[DFT-PBEsol] tetragonal MnRbTe2 (space group No. 119), +3% isotropic strain within the (001) plane: volume per atom = 33.0 Å^3/atom
[DFT-r2SCAN] tetragonal SnCd3Te4 (space group No. 123): volume per atom = 29.1 Å^3/atom
[Stillinger-Weber (force field)] tetragonal Hg4CdS5 (space group No. 119), +4.5% [110] uniaxial strain: volume per atom = 25.4 Å^3/atom
[DFT-r2SCAN] w-boron arsenide: volume per atom = 13.7 Å^3/atom; vs experimental value: BAs (F-43m): volume = 13.63 Å³/atom (diffraction)
[DFT-PBE] triclinic GeSiO4 (space group No. 1), C2 chemical order, 75% hetero-pairs: volume per atom = 16.2 Å^3/atom
[DFT-r2SCAN] orthorhombic PdPtSi2 (space group No. 31), -3% [100] uniaxial strain: volume per atom = 14.8 Å^3/atom
[DFT-PBE] indium monotelluride-I: volume per atom = 33.7 Å^3/atom; vs experimental value: InTe (Fm-3m): volume = 29.22 Å³/atom (diffraction)
[DFT (LDA)] W3Co2Ni (space group P-3m1): volume per atom = 12.7 Å^3/atom
[DFT-PBE] La2Al3In (space group Pmm2): volume per atom = 25.5 Å^3/atom
[DFT-PBEsol] α-tantalum hemicarbide (space group No. 164), +2.4% isotropic strain within the (0001) plane: volume per atom = 14.1 Å^3/atom; vs experimental value: unstrained Ta2C (P-3m1): volume = 13.77 Å³/atom (293 K, diffraction)
[PET-MAD-S 1.6 (machine-learned potential)] CdHgTe2 (space group P3m1): volume per atom = 35.4 Å^3/atom
[GFN1-xTB (tight binding)] γ-copper(I) bromide, +2% isotropic strain within the (001) plane: volume per atom = 24.7 Å^3/atom; vs experimental value: unstrained CuBr (F-43m): volume = 23.09 Å³/atom (diffraction)